Q: What does r²SCAN give for AlVBPO8 (space group P2)?
A: The volume is 13.8 Å³/atom.

Q: What does r2SCAN+rVV10 give for CaHgCl4 (space group Pc)?
A: The largest Brillouin figure n⁷p²/ρv is 324 10⁻⁹ m² s/kg, the change of the mean refractive index with pressure is 12.95 10⁻³ per GPa, the largest stress-optic coefficient is 31.66 per TPa and the largest acousto-optic figure of merit for longitudinal sound is 14.69 10⁻¹⁵ s³/kg.

Q: What does r²SCAN give for LuGaF6 (space group Fm-3m)?
A: The electronic permittivity is 2.00, the lowest optical vibration at Γ is -35 cm⁻¹ and the highest vibration at Γ, with the longitudinal shift is 664 cm⁻¹.

Q: What does r²SCAN give for HoAg2BiTe4 (space group Pm)?
A: The density is 7.10 g/cm³ and the energy above competing phases is 10 meV/atom.

Q: What does r2SCAN+rVV10 give for Cs3AlP2 (space group Ibam)?
A: The volume is 34.7 Å³/atom.
When Cs3AlP2 (P21/c) is measured, the volume is 37.80 Å³/atom (diffraction).

Task: estimate the r2SCAN, from the Fermi surface result for Mn2FeNi (space group P4/mmm).
Answer: mean plasma frequency 3.56 eV

Task: estimate the r2SCAN+rVV10 with independent particles and HSE06's gap, at long wavelengths result for Cs2LiAlCl6 (space group Fm-3m) (gap: HSE06, wavelength: 589, thickness: 500).
Answer: long-wave refractive index by independent particles 1.75 and long-wave birefringence by independent particles 0.000

Q: What does r²SCAN give for matlockite-type bismuthyl iodide?
A: The static dielectric constant is 72.6.